DFT results

compound  space group  system  method  result  observed
ordered Ba0.5Ca0.5Hf0.5Zr0.5O3  I-4  (100)-plane biaxial strain: -0.5%  r2SCAN meta-GGA  electron effective mass m* 1.21 mₑ  -
ordered Mg0.4Hg0.6Se  Imm2  -  DFT (PBEsol)  atomic volume 28 Å3/atom  -
W4S2Se3Te3  P3m1  -  r2SCAN+rVV10  lowest zone-centre optic mode frequency (negative when imaginary) 14.63 cm^-1  -
zinc-blende InSb  F-43m  -  PBEsol+D3  atomic volume 34 Å3/atom  volume 34.12 Å³/atom (diffraction)